DFT results

Calculations on MgBe5S2Te4 (P3m1) (+3% uniaxial strain along [0001]) with TPSSh yield a calculated VBM–CBM gap of 1.20 eV.
Calculations on In<sub>2</sub>NaI<sub>3</sub> (Immm, No. 71) with PBEsol yield a calculated VBM–CBM gap of 1.38 eV.
With HSE06, we obtain for gallium nitride (shear strain of +2.25% between the [1-100] and [11-20] directions) a calculated VBM–CBM gap of 3.14 eV. As measured, unstrained GaN (P63mc) has a band gap of 3.39 eV (300 K).
With DD-PBE0, we obtain for ZnSrC<sub>2</sub>O<sub>6</sub> (R-3, No. 148) ((10-10)-plane biaxial strain: +1.5%) a calculated VBM–CBM gap of 7.97 eV.
With TPSSh, we obtain for Ga<sub>2</sub>BP<sub>3</sub> (P3m1, No. 156) ((0001)-plane biaxial strain: -2.25%, cell clamped out of plane) a calculated VBM–CBM gap of 1.26 eV.
Calculations on Y2Ru2Zn (Immm) (+1.2% shear strain between [010] and [100]) with HSE06 yield a calculated VBM–CBM gap of 0.00 eV.
Calculations on GaIrRuTi (F-43m, No. 216) with HSE06 yield a calculated VBM–CBM gap of 0.56 eV.
With HSE06, we obtain for Cd<sub>2</sub>Pb<sub>2</sub>S<sub>3</sub>Se (R-3m, No. 166) a calculated VBM–CBM gap of 1.18 eV.
With HSE06, we obtain for Sn<sub>2</sub>GeSi<sub>2</sub> (R-3m, No. 166) ((0001)-plane biaxial strain: +0.8%) (remark: doubtful) a calculated VBM–CBM gap of 0.30 eV.
With HSE06, we obtain for BeCdZn2S4 (R3m) (+3% biaxial strain in the (0001) plane) a calculated VBM–CBM gap of 2.95 eV.
With r2SCAN+SOC, we obtain for BiAg<sub>3</sub>S<sub>4</sub> (I-42m, No. 121) (constrained to the Ag<sub>3</sub>BiSe<sub>4</sub> lattice) a calculated VBM–CBM gap of 0.00 eV.
Calculations on Zn<sub>2</sub>Mg<sub>3</sub>Au (Amm2, No. 38) with PBEsol yield a calculated VBM–CBM gap of 0.00 eV.
Calculations on AlCdAsO (Pca2<sub>1</sub>, No. 29) with GW (G0W0 from r2SCAN) yield a calculated VBM–CBM gap of 1.19 eV.
With rVV10, we obtain for Al<sub>2</sub>SeSBr<sub>2</sub> (P-1, No. 2) a calculated VBM–CBM gap of 2.97 eV.
Calculations on Sn<sub>2</sub>Cs<sub>2</sub>Cl<sub>5</sub>I (Amm2, No. 38) ((001)-plane biaxial strain: +1%) with PBEsol yield a calculated VBM–CBM gap of 0.92 eV.
Calculations on wurtzite beryllium oxide (P6<sub>3</sub>mc, No. 186) ((10-10)-plane biaxial strain: +1%) with MN12-SX yield a calculated VBM–CBM gap of 9.42 eV. In the lab, unstrained BeO (P63mc) shows a band gap of 10.6 eV.
With LDA, we obtain for LiGaS2 (P-4m2) (on the lattice of LiInS2) a calculated VBM–CBM gap of 1.32 eV. When unstrained LiGaS2 (Pna21) is measured, the band gap is 4.15 eV.
With evGW0@PBEsol, we obtain for AlGeO3 (P-31m) a calculated VBM–CBM gap of 6.21 eV.
With HSE06, we obtain for W2Mo3N5 (P-6m2) a calculated VBM–CBM gap of 0.00 eV.
With PBEsol, we obtain for Zn<sub>2</sub>SrP<sub>2</sub> (P-3m1, No. 164) (under 12 GPa) a calculated VBM–CBM gap of 0.55 eV. As measured, Zn2SrP2 (P-3m1) has an optical gap of 1.7 eV (an indirect gap, at an unstated temperature, from a diffuse-reflectance Tauc plot, on a powder).
With HSE06, we obtain for velikite (SnHgCu<sub>2</sub>S<sub>4</sub>) a calculated VBM–CBM gap of 0.73 eV. In experiments on it, the band gap is 0.9 eV (powder, diffuse reflectance).
With WC, we obtain for Ag3In2GaO6 (C2/m) a calculated VBM–CBM gap of 0.33 eV.
Calculations on SnZn4Se5 (I-4m2) with TPSSh yield a calculated VBM–CBM gap of 1.37 eV.
Calculations on RbNaGa2Si2 (P4mm) with HSE12s yield a calculated VBM–CBM gap of 0.00 eV.
Calculations on TiRb<sub>2</sub>Br<sub>4</sub>Cl<sub>2</sub> (I4/mmm, No. 139) with LDA yield a calculated VBM–CBM gap of 1.32 eV.
With r2SCAN+SOC, we obtain for Mg2Sn2Se3Te (Cm) a calculated VBM–CBM gap of 0.52 eV.
With HSE06, we obtain for SnNbSeTe<sub>3</sub> (P3m1, No. 156) a calculated VBM–CBM gap of 0.00 eV.
With WC, we obtain for SnSrLi<sub>2</sub>Te<sub>2</sub>Se<sub>2</sub> (Fmm2, No. 42) a calculated VBM–CBM gap of 1.03 eV.
With HSE06, we obtain for stannite-type silver zinc tin sulfide ((110)-plane biaxial strain: +1%) a calculated VBM–CBM gap of 1.37 eV.
Calculations on Sr<sub>2</sub>STe (R-3m, No. 166) (constrained to the Ba<sub>2</sub>STe lattice) with MS2 yield a calculated VBM–CBM gap of 2.40 eV.
With HSE06, we obtain for Be4Se3O (P-43m) a calculated VBM–CBM gap of 2.52 eV.
With rVV10, we obtain for Sc2InAlN4 (C2/m) (-0.8% uniaxial strain along [100]) a calculated VBM–CBM gap of 1.57 eV.